| Crystal | Symmetry | Case | Theory | Remark | Result | lab value |
|---|---|---|---|---|---|---|
| spinel Ni2GeO4 | - | uniaxial [110] strain of +1.5% | r2SCAN | - | highest spin magnetic moment among all atomic sites 1.660 μ_B; energy relative to the unstrained structure 1.492 meV atom⁻¹; uniaxial stress (tension positive) 3.460 GPa | unstrained Ni2GeO4 (spinel, Fd-3m): ordered moment 2.2 μB (for Ni, neutron diffraction) |
| C20H16Br4FeS8Se8 | P-1 | +1% uniaxial strain along [010], other dimensions held | HSE06+D3(BJ) | - | highest spin magnetic moment among all atomic sites 4.027 μ_B | - |
| NbGd3O7 | C222_1, No. 20 | - | PBEsol+SOC | - | highest spin magnetic moment among all atomic sites 6.737 μ_B; maximum magnitude of the site-projected orbital moment 0.017 μ_B | - |
| ferberite (WFeO4) | P2/c, No. 13 | - | HSE06 | - | highest spin magnetic moment among all atomic sites 3.671 μ_B | ordered moment 4.75 μB (for Fe, 30 K, neutron powder diffraction) |
| Ba2MnSe4 | Fmmm | -3% uniaxial strain along [100] | HSE06 | not the ground state | highest spin magnetic moment among all atomic sites 3.811 μ_B | - |
| MoMnCa2O6 | I4/m, No. 87 | - | HSE06 | doubtful | highest spin magnetic moment among all atomic sites 2.717 μ_B | - |
| MnMgO3 | Cmcm, No. 63 | - | r2SCAN | not the ground state | highest spin magnetic moment among all atomic sites 2.605 μ_B | MnMgO3 (R-3): ordered moment 2.527 μB (for Mn, 3 K, powder neutron diffraction) |
| MnBAsO | Pmc2_1, No. 26 | at 12 gigapascals | HSE06 | - | highest spin magnetic moment among all atomic sites 3.933 μ_B | - |
| FePb2SbO6 | Fm-3m, No. 225 | - | LDA+U | not the ground state | highest spin magnetic moment among all atomic sites 4.172 μ_B | - |
| C10H10FeN4O10 | P-1 | at 1.5 GPa | rev-vdW-DF2+SOC | - | highest spin magnetic moment among all atomic sites 3.571 μ_B; maximum magnitude of the site-projected orbital moment 0.157 μ_B | - |
| Ni2Ag2TeO6 | C2/m, No. 12 | - | HSE12s | - | highest spin magnetic moment among all atomic sites 1.745 μ_B | - |
| perovskite MnTlF3 | - | - | AM05 | - | highest spin magnetic moment among all atomic sites 4.512 μ_B | ordered moment 4.9 μB (cubic perovskite, for Mn, 4.2 K, neutron diffraction) |
| AlFeRu2 | Fm-3m, No. 225 | collinear uudd ordering | WC | - | highest spin magnetic moment among all atomic sites 2.581 μ_B | - |
| MoAgCl6 | R-3 | +1% uniaxial strain along [1-100] | HISS | - | highest spin magnetic moment among all atomic sites 0.806 μ_B | - |
| Tb2Ba3O5Cl2 | I4/mmm, No. 139 | biaxially strained by +1.2% in the (110) plane | PBEsol | - | highest spin magnetic moment among all atomic sites 5.764 μ_B; energy relative to the unstrained structure 2.411 meV atom⁻¹; average in-plane normal stress (+ tensile, − compressive) 1.572 GPa | - |
| Ba3NiO4 | R-3c | - | PBEsol+U | - | highest spin magnetic moment among all atomic sites 1.450 μ_B | - |
| NiAsO2 | P1 | spins alternating (110) planes | r2SCAN | - | highest spin magnetic moment among all atomic sites 1.564 μ_B; energy with respect to the ferromagnetically initialized state -21.28 meV per Ni atom | - |
| Cs2LiCoF6 | P-3m1 | - | AM05 | - | highest spin magnetic moment among all atomic sites 2.969 μ_B | - |
| MoTl2Br5I | I4mm, No. 107 | - | HSE06 | - | highest spin magnetic moment among all atomic sites 1.747 μ_B | - |
| Nb2CuO6 | C2/m, No. 12 | - | PBEsol | not the ground state | highest spin magnetic moment among all atomic sites 0.606 μ_B | - |
| VZr3S7Se | P3m1 | - | HSE06 | - | highest spin magnetic moment among all atomic sites 1.227 μ_B | - |
| Ga4Co3Pt | R3, No. 146 | magnetic ordering: ferromagnetic | HSE06 | - | highest spin magnetic moment among all atomic sites 1.506 μ_B | - |
| CrVO2 | R-3m, No. 166 | parallel spins | vdW-DF2 | - | highest spin magnetic moment among all atomic sites 2.329 μ_B | - |
| BaCaMnO4 | I4mm | on the lattice of BaSrMnO4 | MS-PBEl | - | highest spin magnetic moment among all atomic sites 2.666 μ_B | - |
| HfMn2TeO8 | Cmmm, No. 65 | alternating spin-up and spin-down (001) planes | mBEEF | - | highest spin magnetic moment among all atomic sites 3.712 μ_B; total energy relative to the ferromagnetically initialized calculation -372.5 meV per Mn atom | - |
| Al8Cu4Np | I4/mmm, No. 139 | biaxially strained by +4.5% in the (001) plane | LDA | doubtful: the result may have an error that comes from the set-up or the analysis | highest spin magnetic moment among all atomic sites 3.675 μ_B | - |
| TiMnF6 | Fm-3m, No. 225 | biaxially strained by -1% in the (111) plane | optB88-vdW | - | highest spin magnetic moment among all atomic sites 4.532 μ_B | - |
| Li2NiO2 | P-3m1 | spins 120° spiral | PBEsol | - | highest spin magnetic moment among all atomic sites 1.507 μ_B; energy relative to the FM-initialized state 39.78 meV per Ni atom | - |
| TaNi3Ag2O8 | R-3m, No. 166 | - | PBE+U | - | highest spin magnetic moment among all atomic sites 1.670 μ_B | - |
| Ni5Pr | P6/mmm, No. 191 | +2.4% biaxial strain in (0001), no Poisson relaxation | PBEsol+SOC | doubtful | highest spin magnetic moment among all atomic sites 1.708 μ_B | - |
| Sn4V | I-42m, No. 121 | - | optPBE-vdW | doubtful | highest spin magnetic moment among all atomic sites 1.297 μ_B | - |
| Mn3Co | P4/nmm, No. 129 | - | HISS | doubtful | highest spin magnetic moment among all atomic sites 3.786 μ_B | - |